- C8H7CoN3OS2 (P-1): r2SCAN+rVV10 cell volume per atom 11.8 Å^3/atom; vs expt.: volume 12.69 Å³/atom (298 K, diffraction)
- La5RhSe4 (I4/mmm): r2SCAN+rVV10 Im ε_inter at ħω = 3 eV 6.0, Im ε_inter at ħω = 5 eV 8.4
- As2HfO8Sr (P-3): HSE06 hybrid DFT calculated minimum direct energy gap 5.95 eV, calculated band gap including spin-orbit coupling 5.82 eV, calculated spin-orbit-corrected direct band-gap energy 5.92 eV
- BaCa2PdY (P4/mmm): r2SCAN meta-GGA CIELAB lightness 79, CIELAB a* (+ red, − green) 0.00, CIELAB b* 0.00, CIELAB chroma 0.00